Simulation summary

According to MACE-MPA-0 (machine-learned potential), hexagonal Y2MgTe4 (space group P-6m2) (-1% isotropic strain within the (0001) plane) (remark: without LO-TO splitting) has a highest zone-center phonon of 246 cm⁻¹.

At the revTPSS level, Co2FeAl (space group Fm-3m) (+1.5% uniaxial strain along [001]) shows a mean Fermi velocity of 6.811 10⁵ m/s and a largest spin moment on one atom of 2.763 μB. In experiments on CoFe0.5Al0.5 (Pm-3m), the ordered moment is 2.68 μB (film, 10 nm, for Fe, 300 K, XMCD sum rules).

According to PET-MAD-S 1.6 (machine-learned potential), triclinic Sn2Sb2Te5 (space group P-1) (P-1-type order, 50% pairs of dissimilar atoms) has a bulk modulus of 24 GPa.

According to PBE, rhombohedral RuK2Cl3Br3 (space group R3m) (+1% isotropic strain within the (0001) plane) has a volume of 30.3 Å³ per atom.

According to PBE+U, orthorhombic Ir5Gd2B4 (space group Pbam) has a largest spin moment on one atom of 6.880 μB.

According to PBEsol, orthorhombic HfGe2WO8 (space group Cmm2) has a formation energy of -2.19 eV per atom.

At the LDA level, Ti2VCN2 (space group C2/m) (-0.5% biaxial strain in the (100) plane) shows a volume of 9.0 Å³ per atom.

According to r2SCAN+D3(BJ), cubic ZnTe has a volume of 27.8 Å³ per atom. Experimentally, it has a volume of 28.22 Å³/atom (diffraction).